Calculated properties

With PBEsol, we obtain for alpha-PbF2 (Pnma) (remark: doubtful) a low-frequency dielectric constant of 33.8. Measurements on PbF2 (phase not stated) find a static permittivity of 26.3 (298 K).
Calculations on potassium iodate (P1, no. 1) with PBE yield a cell volume per atom of 18.7 Å3/atom. When it is measured, the volume is 17.76 Å³/atom (diffraction).
Calculations on GeSi5 (Imm2, no. 44) ([001] axis strained uniaxially by +1%) with GFN1-xTB (tight binding) yield a lowest Γ-point phonon frequency excluding acoustic modes (imaginary reported as negative) of 100.9 cm⁻¹.
With PBE, we obtain for cuprite dicopper oxide (remark: without LO-TO splitting) a highest-frequency Γ mode without LO–TO splitting of 611 cm⁻¹. Experimentally, it has a highest zone-centre phonon of 605 cm⁻¹ (cuprite, single crystal, infrared reflectance with Kramers-Kronig transformation).
Calculations on W3TiS5Se3 (P3m1) with r2SCAN (remark: doubtful: it includes the strain energy of another functional's geometry) yield a formation enthalpy of -0.89 eV atom⁻¹.
Calculations on NiCoRuSi6 (P3m1, no. 156) (+1% biaxial strain parallel to (10-10)) with PET-OMat-S (machine-learned potential) yield an E_strained − E_unstrained of 1.427 meV atom⁻¹ and an average in-plane stress (tensile positive) of 1.653 GPa.
Calculations on ordered W0.25Mo0.75S2 (Imm2, no. 44) (+1.6% (010) biaxial strain, out-of-plane dimension fixed) with GFN1-xTB (tight binding) (remark: doubtful: it relaxed to a cell whose proportions differ from the given one's by over 8%) yield a directional harmonic mean hole mass ⟨1/mh*⟩⁻¹ of 0.909 m0, an E_strained − E_unstrained of 5.581 meV atom⁻¹ and an average in-plane stress (tensile positive) of 3.077 GPa.
With PBEsol, we obtain for TaSi2C3 (P3m1, no. 156) (-1% biaxial strain parallel to (0001)) a cell volume per atom of 11.4 Å3/atom.
With PET-OMAD-S (machine-learned potential), we obtain for yttrium disilicide (P6/mmm, no. 191) (+1% biaxial strain parallel to (0001)) a lowest Γ-point phonon frequency excluding acoustic modes (imaginary reported as negative) of 165.0 cm⁻¹.
With r2SCAN, we obtain for NaInO (P4/mmm, no. 123) a cell volume per atom of 16.5 Å3/atom.
Calculations on ordered W0.75Mo0.25S2 (P-6m2, no. 187) (at 6 GPa) with PBE+D3(BJ) yield a directional harmonic mean hole mass ⟨1/mh*⟩⁻¹ of 0.520 m0.
With MACE-MPA-0 (machine-learned potential), we obtain for Ga2Al2SiO8 (C2/m, no. 12) a K0 of 173 GPa.
Calculations on PbGeHf2O6 (P4/mmm, no. 123) with PBE yield a calculated minimum direct energy gap of 1.927 eV.
Calculations on Mn4O5 (Cmcm, no. 63) with PBEsol (remark: not the ground state; doubtful: it includes the strain energy of another functional's geometry) yield a formation enthalpy of -1.56 eV atom⁻¹.
With PBE, we obtain for NiPdCoFe3 (Amm2, no. 38) an average DOS within approximately ±0.2 eV of the Fermi level of 0.817 states/eV per atom, a spin polarisation near the Fermi level of -65.04 % and a largest atomic spin magnetic moment of 2.767 Bohr magnetons.
With PET-OMat-S+D3(BJ) (machine-learned potential), we obtain for Sc2YN3 (P-3m1, no. 164) ([0001] axis strained uniaxially by -1%) a lowest Γ-point phonon frequency excluding acoustic modes (imaginary reported as negative) of 155.8 cm⁻¹.
With PBEsol, we obtain for B2 cobalt aluminide a K0 of 196 GPa. Experimentally, it has a bulk modulus of 162 GPa (CsCl type).
Calculations on TaSiAs (P4/nmm, no. 129) (-0.5% biaxial strain parallel to (001)) with PET-OMAD-S (machine-learned potential) yield an E_strained − E_unstrained of 0.753 meV atom⁻¹ and an average in-plane stress (tensile positive) of -1.531 GPa.
With PBEsol, we obtain for NbTaHfC3 (I4mm, no. 107) a calculated E_gap of 0.00 eV.
With GW (G0W0@PBE), we obtain for Ga2InAlO6 (P-3m1, no. 164) a calculated E_gap of 3.54 eV.
With PBE, we obtain for ordered Ge0.5Si0.5S2 (I-4, no. 82) ([110] axis strained uniaxially by +3.6%) (remark: doubtful) a directional harmonic mean hole mass ⟨1/mh*⟩⁻¹ of 1.431 m0.
Calculations on Fe4SrO7 (C2/c, no. 15) with PBE+U yield a net magnetic moment μ of 0.00 Bohr magnetons per atom.
Calculations on Ni6Mn8P7 (P-6, no. 174) with PBE yield a cell volume per atom of 11.9 Å3/atom.
With GFN1-xTB (tight binding), we obtain for MoSSe (P3m1, no. 156) (remark: doubtful: it relaxed to a cell whose proportions differ from the given one's by over 8%) a relative energy taking the P-6m2 atomic ordering with 35% unlike-species pairs as zero of 11.78 meV atom⁻¹.
Calculations on W2NbC3 (P-6m2, no. 187) (P3m1 atomic arrangement with 33% mixed pairs) with rSCAN (remark: doubtful) yield an average DOS within approximately ±0.4 eV of the Fermi level of 0.292 states/eV per atom.
Calculations on Pt4C (Pm-3m, no. 221) (lattice fixed to that of Ir4C) with r2SCAN yield a calculated E_gap of 0.00 eV.
With PBEsol, we obtain for SnGe3SSe3 (Pmm2, no. 25) a cell volume per atom of 22.3 Å3/atom.
Calculations on WTaS2Se2 (P3m1, no. 156) with r2SCAN+rVV10 yield an average DOS within approximately ±0.2 eV of the Fermi level of 0.407 states/eV per atom.
With PBEsol, we obtain for barium chloride (Pnma, no. 62) an average electron effective mass of 0.70 m0.
With PET-OMAD-S (machine-learned potential), we obtain for AuInAg6 (P4/mmm, no. 123) an elastic stiffness constant C44 of 45.28 GPa, a Poisson's ratio (Voigt–Reuss–Hill average) of 0.358, an isotropic aggregate VP of 3.704 km s⁻¹, an isotropic aggregate VS of 1.741 km s⁻¹ and a ΘD (elastic) of 226.1 K.
Calculations on α-molybdic oxide (Pnma, no. 62) ([100] axis strained uniaxially by +2%) with HSE06@PBE yield a calculated minimum direct energy gap of 4.220 eV. Measurements on MoO3 (orthorhombic alpha-MoO3, Pnma) find a smallest direct gap of 3.2 eV (nanostructure, diffuse reflectance spectroscopy).
With PBE+D3, we obtain for zinc-blende gallium(III) arsenide (F-43m, no. 216) (-1% biaxial strain parallel to (110)) a cell volume per atom of 23.5 Å3/atom. Measurements on unstrained GaAs (F-43m) find a volume of 22.59 Å³/atom (diffraction).